With DSH, we obtain for Al₄PAs₂Sb [P4̄2m, #111] (+2.4% [110] uniaxial strain, lateral dimensions fixed) a calculated minimum direct band gap of 1.251 eV.

With DFT-HSE06, we obtain for Ba2AlNbO6 [Fm-3m] (at 1.5 GPa) a calculated minimum direct band gap of 4.480 eV.

With DFT-HSE06, we obtain for Mg2Cd3S4Se [Imm2] a calculated minimum direct band gap of 2.653 eV.

Calculations on Cu4Zr2Se3S3 [Cm] (-1.5% biaxial strain in the (001) plane) with DFT-r2SCAN yield a calculated minimum direct band gap of 0.635 eV.

Calculations on MgZnPbSnS₄ [P2/m, #10] ([010] axis strained uniaxially by +1.2%) with SCAN0 yield a calculated minimum direct band gap of 1.484 eV.

With sX-LDA, we obtain for La₃Tl₃Se₂STe₃ [Cm, #8] a calculated minimum direct band gap of 1.802 eV.

Calculations on GaPO₂S₂ [P1, #1] with DD-RSH-CAM yield a calculated minimum direct band gap of 5.934 eV.

With HSE06+D3(BJ), we obtain for LuBrI₂ [P2₁/m, #11] a calculated minimum direct band gap of 3.377 eV.

Calculations on InBr₂ [C2/m, #12] with r2SCAN+D3(BJ) yield a calculated minimum direct band gap of 2.639 eV.

With HISS, we obtain for C₃Ge₂Si [P3m1, #156] a calculated minimum direct band gap of 4.799 eV.

With DFT-HSE06, we obtain for MgZn3O4 [Pmmm] a calculated minimum direct band gap of 3.247 eV. As measured, Mg0.25Zn0.75O (alloy, wurtzite, P63mc) has a band gap of 3.8 eV (film, 300 K, optical absorption).

Calculations on SiP [C2/m, #12] ([010] axis strained uniaxially by -1.5%) with HSE06+D3(BJ) yield a calculated minimum direct band gap of 1.454 eV, a strain energy of 2.351 meV/atom and a longitudinal stress in uniaxial tension (+) or compression (−) of -2.685 GPa. In the lab, unstrained SiP (Cmc21) shows a band gap of 1.71 eV.

With PBE0-1/3, we obtain for ZrGe₂C₃ [Imm2, #44] a calculated minimum direct band gap of 2.767 eV.

With PBEsol+D3, we obtain for AlS [Pnnm, #58] a calculated minimum direct band gap of 1.807 eV.

Calculations on B₂NP [Pmn2₁, #31] (at a pressure of 9 GPa) with PBE0 yield a calculated minimum direct band gap of 2.336 eV.

Calculations on NaAgZnS₂ [P3m1, #156] with r2SCAN0 yield a calculated minimum direct band gap of 1.708 eV.